First-principles data

[GGA-PBE] rhombohedral Mg₂BeCd₂Te₅ (space group R3m, #160), arsenic at the tellurium position (site 2 of 5), 6.67% As-doped: lattice parameter a = 4.462 Å, c lattice constant = 56.04 Å, doped-site bond distance d_avg, averaged over the 4 nearest neighbours = 2.611 Å, per-atom volume change ΔV/V_0 = -1.762 %
[vdW-DF-C09] cubic ZrPtGe (space group F4̄3m, #216): calculated width of the largest electronic gap close to E_F = 1.239 eV, calculated E_gap (HOMO-LUMO) = 1.239 eV
[LDA] trigonal ordered Mg₀.₅Zn₀.₅O (space group P3m1, #156), (112̄0) slab, thickness t = 9.9 Å: calculated minimum vertical band gap = 2.092 eV [observed: Mg0.5Zn0.5O (alloy, P63mc): band gap 4.5 eV (film)]
[HSE06@PBE] M'-YTaO4 (space group P2/c), neutral H interstitial, 24-atom cell: calculated width of the largest electronic gap close to E_F = 4.489 eV, calculated E_gap (HOMO-LUMO) = 1.279 eV, net magnetic moment of the simulation cell (spin only) = 1 Bohr magnetons, highest spin magnetic moment among all atomic sites = 0.422 Bohr magnetons [observed: YTaO4 (P2/c): optical gap 5.1 eV (at an unstated temperature, from absorption and luminescence, on a powder)]
[GGA-PBE] CuPt-ordered Ga2AsSb (space group R3m), neutral As-on-Sb antisite, 28-atom cell: average outward displacement of the defect's nearest neighbors = -0.134 Å, maximum host-atom displacement Δr_max = 0.138 Å
[GGA-PBE] rutile HfO₂, (001) slab, thickness t = 8.0 Å: calculated band-gap energy = 3.2 eV [observed: bulk HfO2 (amorphous): band gap 5.7 eV (electron energy loss spectroscopy)]
[GGA-PBE] rhombohedral In₂GaAlO₆ (space group R3̄, #148), (112̄0) slab, thickness t = 10.5 Å (remark: doubtful: it includes the strain energy of another functional's geometry): E_surf = 0.8 J/m^2
[r²SCAN] monoclinic Ti₅Nb (space group Cm, #8), (010) slab, thickness t = 5.7 Å: E_surf = 2.1 J/m^2
[rSCAN] hexagonal Lu₂O₃, (0001) slab, thickness t = 17.2 Å (remark: doubtful: it includes the strain energy of another functional's geometry): E_surf = 0.9 J/m^2
[HSE06@PBE] orthorhombic Ta₂O₅ (space group Pmmn, #59), (010) slab, thickness t = 13.1 Å: ionisation energy = 6.9 eV
[revPBE] hexagonal close-packed Rh, (0001) slab, thickness t = 8.8 Å: E_surf = 2.0 J/m^2
[GGA-PBE] GaBi, (110) film, about 13 Å thick, with Sb for the outermost Bi (remark: doubtful: the gap is so narrow that the bands may be crossed or inverted): calculated minimum vertical band gap = 0.038 eV